Simulation summary

With HSE06@PBE, we obtain for wurtzite gallium phosphide (P6<sub>3</sub>mc) a computed band gap of 2.0 eV. Experiment gives GaP (P63mc) a band gap of 2.19 eV (nanostructure, film, 10 K, photoluminescence excitation).
Calculations on a V<sub>P</sub><sup>0</sup> center in ordered AlAs<sub>0.5</sub>P<sub>0.5</sub> (P-4m2) (32-atom cell) with PBE yield a net spin moment of the cell of 0.999 μB and a largest spin moment on one atom of 0.038 μB.